DFT results

| Crystal | Space group | Method | Mean atomic volume [A^3/atom] | expt. |
|---|---|---|---|---|
| Au2 Ca1 Ge2 | #139 | HSE06 | 20.5 | volume 20.08 Å³/atom (diffraction) |
| Zn2Ge | Fm-3m | MS-B86bl | 17.9 | - |
| Ge3 S4 Te2 | #156 | vdW-DF3-opt2 | 22.0 | - |
| Br1 Ca1 Cl1 | #11 | OFR2 | 27.1 | - |